First-principles data

According to r²SCAN, orthorhombic K1 Sc1 Se4 Sr2 (Cmmm, no. 65) has a formation energy per atom of -2.10 eV per atom.

According to r²SCAN, monoclinic Fe2 Mn2 Ni1 Se5 (C2, no. 5) has a formation energy per atom of -0.53 eV per atom.

According to r²SCAN, orthorhombic Cd1 Ge1 K2 (Cmcm, no. 63) has a formation energy per atom of -0.21 eV per atom.

According to PBE, LuThPd2 (Amm2) has a formation energy per atom of -0.85 eV per atom.

According to r²SCAN, CuNiO2 (I41/amd) has a formation energy per atom of -0.88 eV per atom.

According to r²SCAN, trigonal Ge1 Si1 V1 (P3212, no. 153) has a formation energy per atom of -0.26 eV per atom.

According to r²SCAN, YBeSi (P63/mmc) has a formation energy per atom of -0.71 eV per atom.

At the r2SCAN+U level, Rb3Co3F14 (P-1) shows a formation energy per atom of -2.32 eV per atom.

According to r²SCAN, cubic Co1 Fe1 Nb1 Zn1 (F-43m, no. 216) has a formation energy per atom of -0.06 eV per atom.

According to r2SCAN+U, cubic Ba2 Co1 O6 Pb1 (Fm-3m, no. 225) has a formation energy per atom of -1.85 eV per atom.

According to r²SCAN, tetragonal S4 Ta1 Tl3 (I-42d, no. 122) has a formation energy per atom of -0.81 eV per atom.

According to PBE, Hg2GeTe4 (I-42m) has a formation energy per atom of -0.03 eV per atom.

According to r2SCAN+rVV10, monoclinic oxovanadium(V) phosphate (C2/m, no. 12) has a formation energy per atom of -2.43 eV per atom. In experiments on VO(PO4) (phase not stated), the formation enthalpy is -1658.5 kJ/mol (298 K).

At the r2SCAN+rVV10 level, KAcSn2O6 (P4/mmm) shows a formation energy per atom of -2.46 eV per atom.

According to PBE, hexagonal Ni1 P1 Sc1 (P63/mmc, no. 194) has a formation energy per atom of -1.17 eV per atom.

According to r²SCAN, tetragonal Ag2 K1 S4 Sb1 (I-42m, no. 121) has a formation energy per atom of -0.49 eV per atom.

At the r²SCAN level, r-boron monosulfide shows a formation energy per atom of -0.47 eV per atom.

At the r2SCAN+U level, tetragonal Li1 O5 V2 (P4/nmm, no. 129) shows a formation energy per atom of -2.40 eV per atom.

According to r2SCAN+rVV10, monoclinic NH4HCO2 (Pc, no. 7) has a formation energy per atom of -0.75 eV per atom. In experiments on NH4HCO2 (Pc), the formation enthalpy is -567.5 kJ/mol, or -0.6535 eV/atom (quoted from a thermochemical compilation).

At the PBE level, tetragonal Co1 Ga2 Zn1 (P42/mnm, no. 136) shows a formation energy per atom of -0.23 eV per atom.

According to r2SCAN+U, orthorhombic Ca4 Mn1 O5 (Pmmn, no. 59) has a formation energy per atom of -3.01 eV per atom.

At the r²SCAN level, tetragonal Cu1 Fe1 Pd2 (I4/mmm, no. 139) shows a formation energy per atom of -0.17 eV per atom.

According to r²SCAN, cubic Cu1 In1 Mn1 Ni1 (F-43m, no. 216) has a formation energy per atom of -0.12 eV per atom.

According to r²SCAN, elpasolite Rb2NaYbF6 has a formation energy per atom of -3.47 eV per atom.